Experiment gives W (Im-3m) a volume of 15.85 Å³/atom (diffraction). Within LDA, tungsten is found to have a cell volume per atom of 16 Å^3/atom.
tetragonal Pt5 Rh3 (space group I4/mmm, tetragonal) ((001) plane strained biaxially by +1%) was studied in r²SCAN, where its cell volume per atom equals 15 Å^3/atom.
Within LDA, SrCaSn2O6 (space group Pmma) (Pmma order with 33% unlike pairs) is found to have a cell volume per atom of 13 Å^3/atom.
Within r2SCAN+rVV10, monoclinic Hf1 S1 Se1 (space group C2/m, monoclinic) is found to have a cell volume per atom of 24 Å^3/atom.
tetragonal O6 Ru1 Sn1 Sr2 (space group I4/m, tetragonal) was studied in r²SCAN (remark: not the ground state), where its cell volume per atom equals 13 Å^3/atom.
hexagonal Co1 Nb3 S6 (space group P6_322, hexagonal) ((0001) plane strained biaxially by -3%) was studied in GFN1-xTB (tight binding), where its cell volume per atom equals 15 Å^3/atom.
Within PBEsol, SnGe (space group P-6m2) is found to have a cell volume per atom of 29 Å^3/atom.
monoclinic As1 Ga3 P2 (space group Cc, monoclinic) was studied in PBE, where its cell volume per atom equals 22 Å^3/atom.
Experiment gives Nb (Im-3m) at ambient pressure a volume of 18.07 Å³/atom (diffraction). Within PBE, niobium metal (under 8 GPa pressure) is found to have a cell volume per atom of 17 Å^3/atom.
trigonal Nb1 S4 Se4 W3 (space group P3m1, trigonal) was studied in PBE+D3(BJ), where its cell volume per atom equals 19 Å^3/atom.
Within LDA, orthorhombic Ge3 N8 Si3 (space group Imm2, orthorhombic) ((001) plane strained biaxially by +1.5%) is found to have a cell volume per atom of 9 Å^3/atom.
When Al2O3 (C2/m) is measured, the volume is 9.37 Å³/atom (diffraction). Within PBEsol, θ-aluminium oxide (space group C2/m, monoclinic) is found to have a cell volume per atom of 9 Å^3/atom.
orthorhombic Al1 As4 In5 N2 (space group Pmm2, orthorhombic) was studied in r²SCAN, where its cell volume per atom equals 22 Å^3/atom.
tetragonal O6 Sn1 Sr2 Ti1 (space group P4/mmm, tetragonal) (ordering with P4/mmm symmetry, 33% of pairs unlike) was studied in PBEsol, where its cell volume per atom equals 13 Å^3/atom.
When TlBr (Pm-3m) is measured, the volume is 31.52 Å³/atom (diffraction). cubic thallous bromide (space group Pm-3m, cubic) was studied in PBE, where its cell volume per atom equals 33 Å^3/atom.
Within MACE-MPA-0 (machine-learned potential), tetragonal cadmium orthosilicate (space group I4/mmm, tetragonal) is found to have a cell volume per atom of 11 Å^3/atom.
Within PBEsol, orthorhombic zirconium titanate (space group Pmn2_1, orthorhombic) ((010) plane strained biaxially by -0.8%) is found to have a cell volume per atom of 19 Å^3/atom.
As measured, MgS (Fm-3m) has a volume of 17.61 Å³/atom (diffraction). Within LDA, hexagonal magnesium sulphide (space group P6_3mc, hexagonal) is found to have a cell volume per atom of 22 Å^3/atom.
Measurements on unstrained CsCdBr3 (P63mc) find a volume of 34.87 Å³/atom (293 K, diffraction). CsNiCl3-type caesium cadmium bromide (+2% uniaxial strain parallel to [11-20]) was studied in PBE, where its cell volume per atom equals 38 Å^3/atom.
Within PBEsol, TiCrCo2Sb2 (space group R3m) is found to have a cell volume per atom of 16 Å^3/atom.
orthorhombic lithium orthotitanate (space group Cmcm, orthorhombic) was studied in rigid-ion Morse (force field), where its cell volume per atom equals 10 Å^3/atom.
rhombohedral La3 O6 Sc1 (space group R3, rhombohedral) ((0001) plane strained biaxially by +1.6%) was studied in PET-OMAD-S+D3(BJ) (machine-learned potential), where its cell volume per atom equals 17 Å^3/atom.
Pd3Cu3Sn2 (space group R3m) was studied in PBE, where its cell volume per atom equals 16 Å^3/atom.
Nb2C (space group Pbcn) was studied in PBE, where its cell volume per atom equals 14 Å^3/atom.
Within r²SCAN, orthorhombic C5 Nb3 Ta2 (space group Immm, orthorhombic) is found to have a cell volume per atom of 11 Å^3/atom.
Within PBEsol, rhombohedral Pb1 Te2 Zn1 (space group R-3m, rhombohedral) (under 2 GPa pressure) is found to have a cell volume per atom of 26 Å^3/atom.
Within PET-OMAD-S (machine-learned potential), orthorhombic Nb1 Ta2 W3 (space group Cmmm, orthorhombic) ((001) plane strained biaxially by -1%) is found to have a cell volume per atom of 16 Å^3/atom.
TiTaNbN3 (space group C2/m) was studied in PBE, where its cell volume per atom equals 10 Å^3/atom.
In the lab, MoP (P-6m2) shows a volume of 14.35 Å³/atom (diffraction). hexagonal molybdenum phosphide was studied in r²SCAN, where its cell volume per atom equals 14 Å^3/atom.
Within PET-OMat-S (machine-learned potential), monoclinic Co2 Hf1 Si2 Ti1 (space group P2_1/m, monoclinic) is found to have a cell volume per atom of 14 Å^3/atom.
monoclinic Cu3 In1 O2 (space group P2, monoclinic) was studied in PET-MAD-S 1.6 (machine-learned potential), where its cell volume per atom equals 15 Å^3/atom.
Experimentally, unstrained ZrO2 (P21/c) has a volume of 11.88 Å³/atom (diffraction). monoclinic zirconium oxide ((010) plane strained biaxially by -2.25%) was studied in LDA, where its cell volume per atom equals 11 Å^3/atom.